Simulation summary

Task: estimate the PET-OMat-S+D3(BJ) (machine-learned potential) result for a (11$\bar{2}$0)-oriented Li$_2$HCl surface in R$\bar{3}$m (15.0 Å thick film).
Answer: surface formation energy 0.47 J/m^2

Q: What does HSE06 give for a (010)-oriented surface of TiAl (titanium monoaluminide) in Pmma (5.8 Å thick film)?
A: The electron work function is 4.06 eV.

Task: estimate the LDA result for cadmium at the mercury position (site 2 of 2) in ordered Hg$_{0.6}$Zn$_{0.4}$Te in C2 (1-in-9 replacement) (remark: doubtful: it includes the strain energy of another functional's geometry).
Answer: substitution energy E$_{sub}$ -0.44 eV

Q: What does evGW0@r2SCAN give for B1 magnesium selenide?
A: The calculated widest DOS gap near the Fermi level E$_F$ is 2.925 eV and the calculated HOMO-LUMO gap is 2.925 eV.
When MgSe (zinc blende, F-43m) is measured, the band gap is 4.05 eV (300 K).

Task: estimate the EAM (force field) result for Co$_3$Cu$_5$ in P2/m.
Answer: polycrystalline shear modulus in the Voigt-Reuss-Hill approximation 58.56 GPa, isotropic Young's modulus in the Voigt–Reuss–Hill (VRH) scheme 152.2 GPa, highest Γ-point phonon frequency of the simulation cell 295.1 cm⁻¹, Poisson's ratio (Voigt–Reuss–Hill average) 0.299, longitudinal sound velocity v$_l$ (polycrystalline) 4.798 km/s and isotropic aggregate V$_S$ 2.567 km/s

Q: What does HSE06 give for Cd substituting for Al (site 3 of 3) in HfNi4Al3 in P4/mmm (1 in 12)?
A: The substitution energy E$_{sub}$ is 1.43 eV.

Task: estimate the PBEsol result for neutral magnesium on the indium site (site 1 of 2) in MgRh$_4$In$_3$ in I4/mmm (supercell size: 32 atoms).
Answer: density of electronic states g(E) within roughly 0.4 eV on either side of the Fermi level 0.271 states/eV per atom

Task: estimate the HSE03 result for the (101) surface of La4PdNi in P4/mcc (9.5 Å film).
Answer: density of electronic states g(E) within roughly 0.2 eV on either side of the Fermi level 1.032 states/eV per atom

Q: What does PBEsol give for a neutral native calcium interstitial in CaThI$_6$ in R$\bar{3}$ (supercell size: 32 atoms)?
A: The calculated widest DOS gap near the Fermi level E$_F$ is 2.773 eV and the calculated HOMO-LUMO gap is 0.000 eV.

Task: estimate the PBEsol result for Sr$_2$CaTcO$_6$ in I4/m.
Answer: a-axis lattice constant 5.678 Å, length of lattice vector c 8.289 Å, mass per unit volume 5.086 g/cm^3, average distance from each atom to its closest neighbor 2.068 Å and mean separation ⟨d⟩ between strontium and its 12 closest neighbors 2.891 Å

Task: estimate the PBEsol result for barium at the strontium position in Sr$_6$TiO$_8$ in Fm$\bar{3}$m (1-in-12 replacement).
Answer: a-axis lattice constant 10.01 Å, average distance from the dopant site to its 6 nearest neighbors 2.594 Å and ΔV/V (per-atom volumes) 1.684 %

Task: estimate the PBEsol result for K2S2O5 in P21/m.
Answer: atomic volume 17.7 Å^3/atom
As measured, it has a volume of 17.50 Å³/atom (diffraction).

Q: What does WC give for a (100)-oriented CaPd$_2$PAs surface in I4mm (6.3 Å thick film) (remark: doubtful: it includes the strain energy of another functional's geometry)?
A: The surface formation energy is 1.10 J/m^2.

Task: estimate the DD-PBE0 result for germanium at the tin position in TlSn$_2$Br$_5$ in Fmmm (1-in-8 replacement) (remark: doubtful: the cells may differ in a second way, such as a distortion that only some of them made, so their differences needn't come from the stated change).
Answer: calculated widest DOS gap near the Fermi level E$_F$ 3.633 eV and calculated HOMO-LUMO gap 3.633 eV

Task: estimate the r2SCAN result for LaY$_2$BiTe$_2$ in C2/m.
Answer: bulk modulus B$_0$ 60 GPa

Task: estimate the HSE06 result for Bi substituting for Ti in Ti3InN in R-3m (1 in 21).
Answer: substitution energy E$_{sub}$ 3.72 eV